Simulation summary

| Formula | Space group | Case | lab value | Functional | Remark | Result |
|---|---|---|---|---|---|---|
| Bi2Li2Se3S(100) surface | Imm2 | 8.4 Å film | - | PBE0@PBE | - | ionization energy 5.5 eV |
| ordered SnAs0.75P0.25 | Pm-3m | Sb substituting for Sn (next to 6 As), 1 in 16 | - | PBE | - | lattice constant a 5.759 Å; mean distance from the doped site to its 6 nearest neighbours 2.880 Å; change in volume per atom 0.143 % |
| pyrite-type ZnSe2(110) surface | Pa-3 | 8.8 Å film | - | PBE0@PBE | - | electron affinity 3.6 eV |
| InTe | R3m | sheet, 1 layer | - | PBE+D3(BJ) | - | electron affinity 3.9 eV |
| Al2AgTi(110) surface | P4/mmm | 8.1 Å film | - | PBEsol | - | mean distance to the nearest neighbour 2.747 Å; distance between the film's outermost nuclei 6.163 Å; shortest distance between two atoms 2.727 Å |
| Ti2CO(10-10) surface | R-3m | 5.2 Å film | - | PBEsol | - | calculated band gap 0.0 eV |
| Ti4NbTaHf2O16 | Imm2 | - | - | MACE-MPA-0 (machine-learned potential) | - | bulk modulus 181 GPa |
| ZnLi2Ge(110) surface | F-43m | 8.6 Å film | - | PBE | - | density of states within about 0.2 eV of the Fermi level 0.101 states/eV per atom |
| tetragonal YOCl | P4/nmm | Zr substituting for Y, 1 in 8 | - | PET-OMat-S (machine-learned potential) | - | substitution energy 2.2 eV |
| Ru3Ga | P63/mmc | (0001) surface, 4.3 Å film | - | LDA (VWN) | doubtful: it includes the strain energy of another functional's geometry | surface energy 2.1 J/m² |
| Sn2ZrS6 | C2/m | - | - | HSE06@PBE | - | calculated band gap 1.6 eV |
| anatase TiO2 | - | - | volume 11.35 Å³/atom (298 K, diffraction) | LDA | - | volume 11 Å³ per atom |
| ordered TiS1.5Se0.5 | P3m1 | neutral Se vacancy, 24-atom cell | - | LDA | doubtful: the average over energy may be far from the value at the Fermi level itself, and can even change the other way | density of states within about 0.4 eV of the Fermi level 0.469 states/eV per atom |
| V2NbTaO10 | Pm | - | - | r2SCAN | - | mean distance from Ta to its 5 nearest neighbours 1.935 Å; mean distance from V to its 5 nearest neighbours 1.809 Å |
| alpha-WO3(100) surface | P4/ncc | 10.7 Å film | bulk WO3 (phase not stated): band gap 2.7 eV (indirect, approximate) | PBE | - | calculated band gap 1.4 eV |
| Ta2HfC3 | I4/mmm | neutral Hf on the Ta site, 30-atom cell, from the pure elements | - | PBE | doubtful: it includes the strain energy of another functional's geometry | formation energy -0.9 eV |